Simulation summary

InCuO [Pma2]
functional: AM05
remark: doubtful: it includes the strain energy of another functional's geometry
E_form: -0.4 eV/atom

NbWS3Se [P3m1]
functional: optB88-vdW
electronic density of states near the Fermi level (within about 0.2 eV): 0.459 states/eV per atom

W3HfS8 [P-6m2], on the lattice of W3VS8
functional: rev-vdW-DF2
electronic density of states near the Fermi level (within about 0.4 eV): 0.128 states/eV per atom

vacancy-ordered double perovskite cesium hexachlorostannate(IV), (001) biaxial strain, ε = -1%
functional: DFT (PBEsol)
volume per atom: 30 Å3/atom
experiment: unstrained Cs2SnCl6 (Fm-3m): volume = 30.78 Å³/atom (diffraction)

Ge2SiC [P3m1]
functional: DFT (PBE)
electronic density of states near the Fermi level (within about 0.2 eV): 0.285 states/eV per atom

rutile niobium(IV) oxide
functional: PBE+rVV10L
electronic density of states near the Fermi level (within about 0.2 eV): 0.522 states/eV per atom

In2PSb [C222]
functional: r2SCAN meta-GGA
remark: doubtful: it includes the strain energy of another functional's geometry
E_form: 0.1 eV/atom

WMo2ReS8 [Pmm2], +1% [100] uniaxial strain
functional: GFN1-xTB (tight binding)
remark: doubtful: it relaxed to a cell whose proportions differ from the given one's by over 8%
electronic density of states near the Fermi level (within about 0.4 eV): 0.212 states/eV per atom
elastic strain energy: 0.591 meV per atom
uniaxial stress σ (positive in tension): 1.132 GPa